Simulation summary

We ran r2SCAN on α-quartz silicon dioxide [P3_121] and found that its volume per atom is 12.6 Å^3/atom. In the lab, it shows a volume of 12.55 Å³/atom (diffraction).
When the (11-20) surface of MoP [P-6m2] (8.0 Å film) is calculated with PBEsol (remark: doubtful: it includes the strain energy of another functional's geometry), the surface energy γ is 2.77 J/m².
When NiCo2Si6 [P-3m1] is calculated with PBE, the a is 3.800 Å, the unit-cell edge length c is 9.370 Å, the mass density is 4.891 g/cc, the mean NN distance is 2.310 Å and the minimum nearest-neighbour distance is 2.291 Å.
We ran LDA on the (010) surface of Ni2GeSi [Pmc21] (5.7 Å film) and found that its electronic density of states near the Fermi level (within about 0.2 eV) is 0.640 states/eV per atom.
When SnMg6As [Amm2] is calculated with vdW-DF-cx, the electronic density of states near the Fermi level (within about 0.4 eV) is 0.363 states/eV per atom.
When v_O[0] (next to 2 Zr) in K2ZrO3 (potassium zirconate) [Pnma] (24-atom simulation cell, with respect to the elemental phases) is calculated with r2SCAN, the defect formation enthalpy ΔH_f is 6.61 eV.
We ran PET-OMAD-S+D3(BJ) (machine-learned potential) on a 2D sheet of Sb2OS2 (antimony oxysulfide) [C2/m] (2-layer) and found that its cleavage energy is 0.75 J/m².
When BaSrRuO4 [I4mm] is calculated with PBEsol, the electronic density of states near the Fermi level (within about 0.2 eV) is 0.526 states/eV per atom.
When YNbO4 (yttrium niobate) [P2/c] is calculated with PBE, the hole effective mass m_h* harmonically averaged over directions is 1.764 m_e.
When Si_Ge[0] in GeSi2N4 [Cc] (28-atom supercell) is calculated with GFN1-xTB (tight binding), the theoretical largest energy gap near the Fermi level is 3.445 eV and the theoretical HOMO-LUMO energy gap ΔE_HL is 3.445 eV.
When the (010) surface of TiSnO4 [Cmmm] (6.7 Å film) is calculated with PBE, the theoretical minimum vertical band gap is 2.422 eV.
We ran PET-OMAD-S (machine-learned potential) on v_Si[0] in A15 trichromium silicide (Si-rich case, periodic cell with 32 atoms) and found that its defect formation enthalpy ΔH_f is 4.15 eV.
When Al substituting for Si in Ge3Si3N8 [P-6] (1 in 6) is calculated with LDA (remark: doubtful: the moment doesn't fit the electron count, so bands are partly filled on this k-mesh), the net spin magnetisation per cell is 0.777 μB and the largest atomic spin magnetic moment is 0.175 μB.
We ran PBEsol on zircon-type scandium orthophosphate and found that its volume per atom is 10.4 Å^3/atom. As measured, it has a volume of 10.50 Å³/atom (diffraction).
We ran PET-OMAD-S+D3(BJ) (machine-learned potential) on a 2D sheet of MoWSe4 [Pmmn] (2-layer) and found that its cleavage energy is 0.94 J/m².
We ran PBE on the zincblende gallium(III) nitride (110) surface [F-43m] (film 9.5 angstroms in thickness) and found that its IP is 5.64 eV. In the lab, GaN (P63mc) shows an ionisation energy of 7.5 eV (p-type; sum of electron affinity and band gap).
We ran RPBE on CuNa2O2 [Immm] and found that its electronic density of states near the Fermi level (within about 0.2 eV) is 0.630 states/eV per atom and its largest atomic spin magnetic moment is 0.000 μB.
We ran PBE+U on CoFe2O4 (cobalt ferrite) [Fd-3m] and found that its largest atomic spin magnetic moment is 4.210 μB.
We ran PBE on the Ga2NP (11-20) surface [R3m] (film 3.6 angstroms in thickness) and found that its conduction band minimum below the vacuum level is 3.42 eV.
We ran PBEsol on a neutral Cu interstitial in SnSi7 [Cmm2] (24-atom cell) and found that its largest atomic shift in the host crystal is 0.335 Å.
When v_P[0] (site 1 of 2) in In4P3As [Amm2] (32-atom supercell) is calculated with PBEsol, the average outward displacement of the defect's nearest neighbors is -0.183 Å and the largest atomic shift in the host crystal is 0.737 Å.
We ran revPBE on the (11-20) surface of KYS2 [R-3m] (4.1 Å film) and found that its conduction band minimum below the vacuum level is 2.06 eV.
We ran HSE06 on a (111)-oriented surface of cubic diamond (carbon) (8.2-Å-thick slab passivated with hydrogen) and found that its theoretical band gap E_g is 3.54 eV. In the lab, bulk C (diamond, Fd-3m) shows a band gap of 5.5 eV.
When v_Sb[0] (site 2 of 2) in Ga4In2P3Sb3 [Pmm2] (24-atom simulation cell, with respect to the elemental phases) is calculated with r²SCAN+D4 (remark: doubtful: it includes the strain energy of another functional's geometry), the defect formation enthalpy ΔH_f is 2.30 eV.
We ran r2SCAN on TiSiO4 [F-43m] and found that its highest zone-center phonon frequency of the computed cell is 1161 1/cm.
We ran LDA (VWN) on SnSSe [P3m1] and found that its theoretical minimum vertical band gap is 0.912 eV.
When the t-zirconium oxide (100) surface (film 10.8 angstroms in thickness) is calculated with r2SCAN (remark: doubtful: the cells may differ in a second way, such as a distortion that only some of them made, so their differences needn't come from the stated change), the conduction band minimum below the vacuum level is 2.06 eV. As measured, ZrO2 (phase not stated) has an electron affinity of 2.5 eV.
When Au2Sc4LiNaO8 [P-1] is calculated with PBE, the energy of mixing ΔE_mix (reference states: NaSc2AuO4 and LiSc2AuO4, both in space group C2/m) is 4.952 meV/atom.
When the (001) surface of monoclinic NiP2 [C2/c] (9.7 Å film) is calculated with r2SCAN, the mean NN distance is 2.178 Å, the separation of the film's two opposite outermost atomic planes is 8.526 Å and the minimum nearest-neighbour distance is 2.138 Å.
We ran PBEsol on Zn4Cd2PtPdSc4 [Cm] and found that its energy of mixing ΔE_mix (reference states: Sc2PtCdZn2 and Sc2PdCdZn2, both in space group Amm2) is 0.151 meV/atom.
When AlGaAsP [Pm] is calculated with PBEsol, the formation energy from the elements is -0.42 eV per atom.
We ran PBE on PdPt3 [Pm-3m] (remark: doubtful) and found that its electronic density of states near the Fermi level (within about 0.4 eV) is 1.565 states/eV per atom and its mixing energy relative to Pd and Pt in the Fm-3m structure is -19.88 meV/atom.